Calculated properties

| crystal | space group | case | functional | remark | average volume per atom [A^3/atom] | measured |
|---|---|---|---|---|---|---|
| wurtzite AlN | - | [112̄0] axis strained uniaxially by -1.5% | DFT (PBE) | - | 11 | unstrained AlN (P63mc): volume 10.43 Å³/atom (diffraction) |
| Ga₃PSb₂ | No. 44 | -3.6% biaxial strain parallel to (010) | r2SCAN+rVV10 | - | 24 | - |
| CrP | P63/mmc | - | MACE-MPA-0 (machine-learned potential) | - | 15 | CrP (Pnma): volume 12.47 Å³/atom (diffraction) |
| ordered Mg₀.₇₅Hg₀.₂₅Te | No. 160 | - | SevenNet-0 (machine-learned potential) | - | 35 | - |
| ordered Zr₀.₅Ti₀.₅S₂ | No. 115 | - | SevenNet-0 (machine-learned potential) | doubtful | 19 | - |
| Pb₂HfTaO₆ | No. 123 | - | DFT (PBE) | - | 14 | - |
| 3R-MoS2 | R3m | +0.75% biaxial strain in the (0001) plane | PBE+D3(BJ) | - | 17 | unstrained MoS2 (R3m): volume 17.73 Å³/atom (diffraction) |
| SrMgFeH₆ | No. 216 | - | MACE-MPA-0+D3(BJ) (machine-learned potential) | - | 9 | - |
| PtNi₃Ge₂Si₂ | No. 6 | +1.2% biaxial strain parallel to (100) | AM05 | - | 13 | - |
| ZnIn₂S₄ | No. 40 | - | r2SCAN meta-GGA | - | 24 | ZnIn2S4 (R3m): volume 22.65 Å³/atom (diffraction) |
| Mg₃Sb₂P₄ | No. 215 | - | MACE-MPA-0 (machine-learned potential) | - | 26 | - |
| BN | No. 194 | - | DFT (PBEsol) | - | 5 | BN (F-43m): volume 5.91 Å³/atom (diffraction) |
| HfAl | P4/mmm | - | PET-MAD-S 1.6 (machine-learned potential) | - | 18 | - |
| Pb2BiNbO6 | P4/mmm | - | MACE-MPA-0 (machine-learned potential) | - | 16 | - |
| Mg₃ScAg₄ | No. 229 | - | PET-OMat-S (machine-learned potential) | - | 19 | - |
| CuV2O4 | P-1 | - | PBE+U | - | 11 | - |